First-principles data

Q: What does vdW-DF-cx give for MgPtPd2 (P4/mmm) (-1% biaxial strain in the (001) plane)?
A: The electronic DOS in a window of about ±0.2 eV centered on the Fermi energy is 0.981 states/eV per atom, the Fermi velocity averaged over the Fermi surface is 3.745 10⁵ m/s, the total energy per atom referenced to zero strain is 1.544 meV atom⁻¹ and the ⟨σ∥⟩ (tension positive) is -1.410 GPa.

Q: What does DFT (PBEsol) give for Ti10PbSi (C2/m) (remark: doubtful: it relaxed to a cell whose proportions differ from the given one's by over 8%)?
A: The electronic DOS in a window of about ±0.4 eV centered on the Fermi energy is 1.324 states/eV per atom.

Q: What does DFT (r2SCAN) give for NaRb2TlCl6 (R-3)?
A: The lattice constant a is 7.544 Å, the unit cell dimension c is 17.83 Å, the ρ is 3.465 g/cm^3 and the mean nearest-neighbour (NN) spacing is 2.761 Å.

Task: estimate the B3PW91 result for ordered LiIn0.5Ga0.5O2 (I-4) (at 12 GPa).
Answer: theoretical electronic band gap 4.39 eV

Task: estimate the PET-OMat-S (machine-learned potential) result for AlNiPt2 (P4/mmm).
Answer: frequency of the highest optical mode at Γ in the computed cell 285.4 1/cm

Q: What does DFT (PBEsol) give for ScAlGa (Cmcm) (on the lattice of ScAlSi)?
A: The electronic DOS in a window of about ±0.2 eV centered on the Fermi energy is 0.500 states/eV per atom, the direction-averaged Drude plasma frequency is 4.168 eV and the orientation-averaged ρλ product is 14.22 10⁻¹⁶ Ω m².

Task: estimate the DFT (r2SCAN) result for TaPdGeSi (Pmn21).
Answer: lowest zone-center optical phonon frequency (negative if imaginary) 69.87 1/cm

Task: estimate the DFT-LDA result for ordered Cs0.5Na0.5AgTe (P-3m1).
Answer: theoretical smallest direct gap 0.325 eV

Q: What does DFT (PBEsol) give for GdIrSi3 (I4mm)?
A: The lowest zone-center optical phonon frequency (negative if imaginary) is 100.8 1/cm.

Task: estimate the DFT (r2SCAN) result for Zn4O3S (I-42m) (at 12 GPa) (remark: without LO-TO splitting).
Answer: highest Γ-point phonon frequency 568 1/cm

Q: What does DFT (r2SCAN) give for TaVGe2Si2 (Amm2)?
A: The electronic DOS in a window of about ±0.2 eV centered on the Fermi energy is 0.340 states/eV per atom, the direction-averaged Drude plasma frequency is 5.218 eV and the orientation-averaged ρλ product is 12.73 10⁻¹⁶ Ω m².

Task: estimate the hybrid DFT (HSE06) result for D03 Fe3Ge (+2.4% uniaxial strain along [111]).
Answer: volume per atom 12.7 A^3/atom
In experiments on unstrained Fe3Ge (P63/mmc), the volume is 12.21 Å³/atom (diffraction).

Task: estimate the DFT-LDA result for Mg6TeS5 (Cm).
Answer: electron band mass 0.23 m₀

Q: What does DFT (PBEsol) give for CdHgZnTe3 (Imm2)?
A: The volume per atom is 32.1 A^3/atom.

Task: estimate the PET-OMAD-S (machine-learned potential) result for Ir3Pd3Ge2Si (P-6) (remark: without LO-TO splitting).
Answer: highest Γ-point phonon frequency 368 1/cm

Task: estimate the HISS+SOC result for Sr2ThLi2S5 (C2/m) (remark: without LO-TO splitting).
Answer: highest Γ-point phonon frequency 404 1/cm

Q: What does rVV10 give for Y2Sc2CAs2 (I4/mmm) (on the lattice of Y2Sc2CSb2)?
A: The electronic DOS in a window of about ±0.2 eV centered on the Fermi energy is 1.030 states/eV per atom.

Q: What does hybrid DFT (HSE06) give for Mg3Zn2Sn (P4/mmm)?
A: The bulk modulus B is 48 GPa.

Task: estimate the hybrid DFT (HSE06) result for ordered Hg0.75Zn0.25Te (I-42m).
Answer: formation energy from the elements -0.36 eV/atom

Task: estimate the GFN1-xTB (tight binding) result for InGa3N3As (Cm).
Answer: bulk modulus B 80 GPa

Q: What does r²SCAN+rVV10 give for PtSnSeS2 (C2/m) (-2.25% biaxial strain in the (010) plane)?
A: The lowest zone-center optical phonon frequency (negative if imaginary) is 31.32 1/cm.

Task: estimate the EV93 result for Ga4BP5 (I-4m2).
Answer: electron band mass 0.45 m₀

Task: estimate the DFT (PBEsol) result for CsCl-type CoGa.
Answer: electronic DOS in a window of about ±0.4 eV centered on the Fermi energy 0.611 states/eV per atom

Task: estimate the DFT (PBEsol) result for ordered Ge0.25Si0.75 (P3m1) (+2.4% biaxial strain in the (0001) plane).
Answer: theoretical smallest direct gap 0.249 eV

Q: What does SevenNet-0 (machine-learned potential) give for Li2SiTeO6 (R3)?
A: The lowest zone-center optical phonon frequency (negative if imaginary) is 188.4 1/cm.

Task: estimate the DFT (r2SCAN) result for discandium trisulfide (C2/m).
Answer: volume per atom 21.3 A^3/atom

Q: What does AM05 give for Mn2AuGe (P4/mmm)?
A: The electronic DOS in a window of about ±0.2 eV centered on the Fermi energy is 0.608 states/eV per atom, the Fermi velocity averaged over the Fermi surface is 2.944 10⁵ m/s, the spin polarization around the Fermi energy is -26.13 % and the maximum atom-resolved spin moment is 2.644 μ_B.

Q: What does r²SCAN+D3(BJ) give for zirconium trisulphide (P21/m) (+0.75% uniaxial strain along [100])?
A: The theoretical smallest direct gap is 1.541 eV.
Measurements on unstrained ZrS3 (ZrSe3 type, P21/m) find a smallest direct gap of 2.57 eV (single crystal, E perpendicular to b, optical absorption).

Task: estimate the DFT (r2SCAN) result for Hf2Ti2CN2 (Imm2).
Answer: volume per atom 12.4 A^3/atom

Q: What does DFT-LDA give for orthorhombic copper germanium selenide (Imm2)?
A: The volume per atom is 20.5 A^3/atom.
Experimentally, Cu2GeSe3 (Cc) has a volume of 21.48 Å³/atom (293 K, diffraction).

Task: estimate the DFT (PBEsol) result for V7Cr (I4/mmm) (+3% biaxial strain in the (001) plane, other dimensions held) (remark: without LO-TO splitting).
Answer: highest Γ-point phonon frequency 261 1/cm

Task: estimate the DFT (r2SCAN) result for CaTiSnO5 (C2/c).
Answer: electron band mass 0.56 m₀